DFT results

PBEsol+SOC predicts that monoclinic ZnCdMg2S4 in Cm, No. 8 has a computed E_g^dir of 2.059 eV.
HSE06@PBE predicts that a 2D form of SnHf2S3Se3 (-3% biaxial strain in its plane) has a computed E_g^dir of 1.602 eV.
r²SCAN gives trigonal ZnCdS2 in P3m1, No. 156 a computed E_g^dir of 1.849 eV.
HSE03 predicts that a 2D form of InTe (-1% biaxial strain in its plane) has a computed E_g^dir of 2.079 eV.
HSE gives In5YN6 in P31m a computed E_g^dir of 1.430 eV.
PBE+D3 gives monoclinic Cd4Be3SeTe6 in Cm, No. 8 a computed E_g^dir of 1.359 eV.
HSE06@PBE gives rhombohedral AlInO3 in R32, No. 155 (+1% biaxial strain in the (0001) plane, other dimensions held) a computed E_g^dir of 4.290 eV.
HSE06@PBE gives a sheet of ZnSiBr6 a computed E_g^dir of 3.618 eV.
LDA gives tetragonal Ti2SrBaO6 in P4mm, No. 99 (+2% biaxial strain in the (110) plane) a computed E_g^dir of 2.111 eV. When Ti2SrBaO6 (alloy, Pm-3m) is measured, the smallest direct gap is 3.96 eV (film, optical transmittance).
GGA-PBE gives rhombohedral AlBP2 in R3m, No. 160 a computed E_g^dir of 1.479 eV.
HSE06@PBE predicts that a sheet of GaS (-0.75% uniaxial strain in its plane, at right angles to a shortest lattice vector) has a computed E_g^dir of 3.939 eV.
PBE+D3 predicts that tetragonal Ca5OSe4 in I4/mmm, No. 139 has a computed E_g^dir of 1.954 eV.
optB88-vdW predicts that hexagonal InScO3 in P6_3/mmc, No. 194 (on the lattice of ScGaO3) has a computed E_g^dir of 3.181 eV.
HSE gives SiO2 in I41/amd a computed E_g^dir of 8.960 eV. In experiments on SiO2 (P42/mnm), the optical gap is 8.75 eV (single crystal, 290 K, optical absorption threshold).
HSE06@PBE predicts that tetragonal Sn2KI5 in I4/mcm, No. 140 has a computed E_g^dir of 2.286 eV.
PBE+D3(BJ) gives trigonal Mo2W2Se7Te in P3m1, No. 156 a computed E_g^dir of 0.981 eV.
PBE0@PBE gives monoclinic In2GeSiO7 in Cm, No. 8 a computed E_g^dir of 5.032 eV.
GGA-PBE gives monoclinic Ga2BiN3 in Cm, No. 8 a computed E_g^dir of 0.794 eV.
HSE gives cubic HfPbO3 in Pm-3m, No. 221 (started as Pmmm) a computed E_g^dir of 3.544 eV. Experiment gives HfPbO3 (perovskite, Pbam) a band gap of 3.4 eV (optical measurement).
MS2 gives trigonal W2SSe3 in P3m1, No. 156 a computed E_g^dir of 1.346 eV.
HSE predicts that tetragonal TaScO4 in P-4m2, No. 115 (on the lattice of YTaO4) has a computed E_g^dir of 4.139 eV.
r²SCAN gives rhombohedral NbTaK2O6 in R3m, No. 160 a computed E_g^dir of 2.679 eV.
PBE0@PBE gives monoclinic AlAgSSe in Cc, No. 9 a computed E_g^dir of 3.381 eV.
HSE06@PBE gives tetragonal ZrHfPb2O6 in P4/mmm, No. 123 (at 16 GPa) a computed E_g^dir of 3.479 eV.